{"formula": "TaAsPCl13", "sg": "Cmc21", "xc": "HSE", "calculated minimum direct band gap [eV]": 3.95, "calculated Eg^SOC [eV]": 3.87, "calculated min. direct gap (incl. SOC) [eV]": 3.87}
{"formula": "K6HF5", "sg": "C2/m", "xc": "r²SCAN", "calculated minimum direct band gap [eV]": 5.19}
{"formula": "Fr₂LaInBr₆", "sg": "Fm3̄m", "xc": "HSE", "calculated minimum direct band gap [eV]": 3.37, "calculated Eg^SOC [eV]": 3.30, "calculated min. direct gap (incl. SOC) [eV]": 3.33}
{"formula": "C₂₀H₂₀N₂O₆", "sg": "P1̄", "xc": "HSE", "calculated minimum direct band gap [eV]": 3.37, "calculated Eg^SOC [eV]": 2.87}
{"formula": "Cs₃Rb₂InCl₆", "sg": "C2/m", "xc": "HSE", "calculated minimum direct band gap [eV]": 4.40, "calculated Eg^SOC [eV]": 4.19}
{"formula": "C₂₀H₂₈Cd₃N₂O₂₀", "sg": "P1̄", "xc": "HSE", "calculated minimum direct band gap [eV]": 4.14, "calculated Eg^SOC [eV]": 4.09}
{"formula": "BaZrGe₂O₇", "sg": "C2", "xc": "HSE", "calculated minimum direct band gap [eV]": 5.69, "calculated Eg^SOC [eV]": 5.63}
{"formula": "gallium phosphate (GaPO₄)", "sg": "I4̄", "xc": "r²SCAN", "calculated minimum direct band gap [eV]": 5.84, "experiment": "GaPO4 (P3121): band gap 7.1 eV"}
{"formula": "PaVSiO6", "sg": "P312", "xc": "HSE", "calculated minimum direct band gap [eV]": 2.81, "calculated Eg^SOC [eV]": 2.74}
{"formula": "CsMnSe2", "sg": "C2/c", "xc": "HSE", "calculated minimum direct band gap [eV]": 1.11}
{"formula": "cubic perovskite rubidium lead fluoride", "xc": "HSE", "calculated minimum direct band gap [eV]": 3.95, "calculated Eg^SOC [eV]": 2.75, "calculated min. direct gap (incl. SOC) [eV]": 2.75}
{"formula": "GeHF₅", "sg": "Cc", "xc": "HSE", "calculated minimum direct band gap [eV]": 7.94, "calculated Eg^SOC [eV]": 7.94}
{"formula": "SrSnS₂", "sg": "Pmc2₁", "xc": "HSE", "calculated minimum direct band gap [eV]": 0.88, "calculated Eg^SOC [eV]": 0.87, "calculated min. direct gap (incl. SOC) [eV]": 0.87}
{"formula": "Ag₂FeGaO₄", "sg": "P3̄m1", "xc": "r2SCAN+U", "calculated minimum direct band gap [eV]": 1.39}
{"formula": "Na3PrTm2S6", "sg": "C2/m", "xc": "r²SCAN", "remark": "4f levels left out", "calculated minimum direct band gap [eV]": 2.97}
{"formula": "CaP₃O₉", "sg": "C222₁", "xc": "HSE", "calculated minimum direct band gap [eV]": 0.89}
{"formula": "Sr₃BiN", "sg": "P6₃/mmc", "xc": "HSE", "calculated minimum direct band gap [eV]": 0.90, "calculated Eg^SOC [eV]": 0.61, "calculated min. direct gap (incl. SOC) [eV]": 0.61, "experiment": "Sr3BiN (Pm-3m): band gap 0.89 eV (powder, diffuse reflectance)"}
{"formula": "CsMg4Sb3", "sg": "P4/mmm", "xc": "HSE", "calculated minimum direct band gap [eV]": 1.57, "calculated Eg^SOC [eV]": 1.25, "calculated min. direct gap (incl. SOC) [eV]": 1.37}
{"formula": "Cu2Cr2O7", "sg": "C2/c", "xc": "HSE", "calculated minimum direct band gap [eV]": 1.53}
{"formula": "CrNpF₆", "sg": "R3̄", "xc": "HSE", "calculated minimum direct band gap [eV]": 2.52}
{"formula": "K₂SiO₂(NH₂)₂", "sg": "P2₁/c", "xc": "HSE", "calculated minimum direct band gap [eV]": 5.67, "calculated Eg^SOC [eV]": 5.67}
{"formula": "RbBiBr₄", "sg": "C2/c", "xc": "HSE", "calculated minimum direct band gap [eV]": 4.10, "calculated Eg^SOC [eV]": 2.94, "calculated min. direct gap (incl. SOC) [eV]": 3.00}
{"formula": "ordered Mg₀.₅Cd₀.₅Cl₂", "sg": "C2/m", "xc": "HSE", "calculated minimum direct band gap [eV]": 5.52, "calculated Eg^SOC [eV]": 5.38}
{"formula": "NaZnHP₂O₇", "sg": "P1̄", "xc": "HSE", "calculated minimum direct band gap [eV]": 6.91, "calculated Eg^SOC [eV]": 6.81}